Computed values

With r2SCAN, we obtain for LaY₂Co₄Ga₂ (space group C2/m, #12) (uniaxial strain ∥ [001]: +2.25%) an a-axis length of 10.19 Å, a lattice parameter b of 4.163 Å, a unit cell dimension c of 8.185 Å, a mass per unit volume of 6.764 g cm⁻³, a mean NN distance of 2.559 Å and a minimum first-shell distance around La of 2.681 Å.

Calculations on SrAg2SeTe (space group P3m1) with HSE06 yield an a-axis length of 4.588 Å, a unit cell dimension c of 7.489 Å, a mass per unit volume of 6.204 g cm⁻³, a mean NN distance of 2.875 Å, a minimum first-shell distance around Te of 2.852 Å and a longest Te–X distance (X = first-shell neighbor) of 2.858 Å.

Calculations on CoPdZrSi₂ (space group F222, #22) (I4̄m2 ordered phase) with r2SCAN yield an a-axis length of 5.370 Å, a lattice parameter b of 5.372 Å, a unit cell dimension c of 10.06 Å, a mass per unit volume of 7.160 g cm⁻³ and a mean NN distance of 2.440 Å.

Calculations on Sn₂WMoS₈ (space group P3m1, #156) (uniaxial strain ∥ [11̄00]: -0.5%) with rev-vdW-DF2 yield an a-axis length of 3.372 Å, a minimum first-shell distance around Mo of 2.459 Å and a longest Mo–X distance (X = first-shell neighbor) of 2.467 Å.

With rVV10, we obtain for Mo₂SSe₃ (space group Pmm2, #25) an a-axis length of 3.320 Å, a lattice parameter b of 12.98 Å, a unit cell dimension c of 5.748 Å, a mass per unit volume of 6.179 g cm⁻³ and a mean NN distance of 2.523 Å.

With r2SCAN, we obtain for Heusler ZrRu₂Sn an a-axis length of 6.439 Å, a mass per unit volume of 10.25 g cm⁻³ and a mean NN distance of 2.788 Å.

With PBEsol, we obtain for SrAg2S2 (space group I4/mmm) an a-axis length of 3.921 Å, a unit cell dimension c of 13.32 Å, a mass per unit volume of 5.959 g cm⁻³ and a mean NN distance of 2.756 Å.

With r2SCAN, we obtain for In7AlSb8 (space group Pmm2) (remark: doubtful: the cell's symmetry or starting geometry may have kept it from a lower structure) an a-axis length of 5.727 Å, a lattice parameter b of 5.970 Å, a unit cell dimension c of 12.88 Å, a mean NN distance of 2.992 Å, a minimum first-shell distance around In of 2.993 Å and a longest In–X distance (X = first-shell neighbor) of 3.790 Å.

With r2SCAN, we obtain for Ga₂In₅As₂Sb₅ (space group R3m, #160) (external pressure of 0.5 GPa) an a-axis length of 4.449 Å, a unit cell dimension c of 76.42 Å, a mass per unit volume of 5.599 g cm⁻³, a mean NN distance of 2.669 Å, a minimum first-shell distance around Sb of 2.646 Å and a longest Sb–X distance (X = first-shell neighbor) of 2.838 Å.

Calculations on 3R-NbS₂ (uniaxial strain ∥ [112̄0]: +3%) with r2SCAN+D3(BJ) yield an a-axis length of 3.326 Å, a unit cell dimension c of 18.10 Å, a mass per unit volume of 4.424 g cm⁻³, a mean NN distance of 2.465 Å, a minimum first-shell distance around S of 2.464 Å and a longest S–X distance (X = first-shell neighbor) of 2.488 Å. Experimentally, unstrained NbS2 (3R, R3m) has a = 3.33, c = 17.81 Å. Experimentally, unstrained NbS2 (rhombohedral, R3m) has a density of 4.4 g/cm³ (298 K).

With r2SCAN, we obtain for Mn2IrCo3Ga2 (space group P-4m2) an a-axis length of 4.103 Å, a unit cell dimension c of 5.798 Å, a mass per unit volume of 10.52 g cm⁻³ and a mean NN distance of 2.492 Å.

With r2SCAN+D3(BJ), we obtain for CuInBr₄ (space group C2/m, #12) ((100)-plane biaxial strain: -2.4%) an a-axis length of 12.84 Å, a lattice parameter b of 3.786 Å, a unit cell dimension c of 6.478 Å, a mass per unit volume of 5.327 g cm⁻³, a mean NN distance of 2.638 Å and a minimum first-shell distance around Cu of 2.637 Å.

Calculations on C₂As₂F₁₂N₂Te₄ (space group P2₁/c, #14) (external pressure of 8 GPa) with r2SCAN+D3(BJ) yield an a-axis length of 5.568 Å, a lattice parameter b of 9.696 Å, a unit cell dimension c of 12.47 Å, a mass per unit volume of 4.895 g cm⁻³, a mean NN distance of 1.790 Å and a minimum first-shell distance around C of 1.155 Å.

Calculations on MgZn4S3Se2 (space group R3m) with HSE06 yield an a-axis length of 3.948 Å, a unit cell dimension c of 48.38 Å, a mass per unit volume of 4.119 g cm⁻³ and a mean NN distance of 2.394 Å.

With r2SCAN, we obtain for Fe₂PtNiN (space group P4/mmm, #123) (external pressure of 10 GPa) an a-axis length of 3.798 Å, a unit cell dimension c of 3.742 Å, a mass per unit volume of 11.67 g cm⁻³ and a mean NN distance of 2.041 Å.

Calculations on FeCo₂Ge (space group P4/mmm, #123) with PBEsol yield an a-axis length of 3.930 Å, a unit cell dimension c of 2.929 Å, a mass per unit volume of 9.044 g cm⁻³, a mean NN distance of 2.451 Å, a minimum first-shell distance around Ge of 2.451 Å and a longest Ge–X distance (X = first-shell neighbor) of 2.451 Å.

With r2SCAN, we obtain for SrWPO₂ (space group P4/mmm, #123) (external pressure of 4 GPa) an a-axis length of 4.005 Å, a unit cell dimension c of 4.768 Å, a mass per unit volume of 7.263 g cm⁻³, a mean NN distance of 2.245 Å and a ⟨d⟩ from the W site to its 4 NNs of 2.002 Å.

With HSE06, we obtain for chalcopyrite CdSnP2 (space group I-42d) (-1.5% biaxial strain in the (001) plane) an a-axis length of 5.843 Å, a unit cell dimension c of 11.78 Å, a mass per unit volume of 4.842 g cm⁻³, a mean NN distance of 2.523 Å, a minimum first-shell distance around Cd of 2.566 Å and a longest Cd–X distance (X = first-shell neighbor) of 2.566 Å. Experimentally, unstrained CdSnP2 (chalcopyrite, I-42d) has a = 5.9, c = 11.518 Å (298 K) and a density of 4.85 g/cm³ (298 K, X-ray).

With r2SCAN, we obtain for SrNi₂P₂ (space group I4/mmm, #139) ((110)-plane biaxial strain: -1.2%) an a-axis length of 3.886 Å, a unit cell dimension c of 11.00 Å, a mass per unit volume of 5.340 g cm⁻³, a mean NN distance of 2.418 Å, a minimum first-shell distance around P of 2.227 Å and a longest P–X distance (X = first-shell neighbor) of 2.227 Å.

With PBEsol, we obtain for NiB2O4 (space group C2/c) (spins parallel) an a-axis length of 9.237 Å, a lattice parameter b of 5.485 Å, a unit cell dimension c of 4.415 Å, a mass per unit volume of 4.516 g cm⁻³ and a mean NN distance of 1.546 Å. Measurements on NiB2O4 (C2/c) find a = 9.246, b = 5.523, c = 4.429 Å (diffraction structure determination, on the paper's own axes).

With PBE, we obtain for ErFe₂C₂ (space group Fddd, #70) an a-axis length of 5.930 Å, a lattice parameter b of 8.352 Å and a unit cell dimension c of 8.934 Å.

Calculations on Nb₃CrC₂N₂ (space group P3m1, #156) (magnetic ordering: ferromagnetic) with PBEsol yield an a-axis length of 2.984 Å, a unit cell dimension c of 10.53 Å, a mass per unit volume of 7.826 g cm⁻³ and a mean NN distance of 2.133 Å.

With HSE06+D3, we obtain for AgNCO (space group Cmcm, #63) (external pressure of 8 GPa) an a-axis length of 3.154 Å, a lattice parameter b of 11.11 Å, a unit cell dimension c of 5.661 Å, a mass per unit volume of 5.018 g cm⁻³ and a mean NN distance of 1.426 Å.

Calculations on Cs2TlCl5 (space group I4mm) with HSE06 yield an a-axis length of 7.910 Å, a unit cell dimension c of 9.865 Å, a mass per unit volume of 3.484 g cm⁻³, a mean NN distance of 2.803 Å, a minimum first-shell distance around Cl of 2.455 Å and a longest Cl–X distance (X = first-shell neighbor) of 2.545 Å.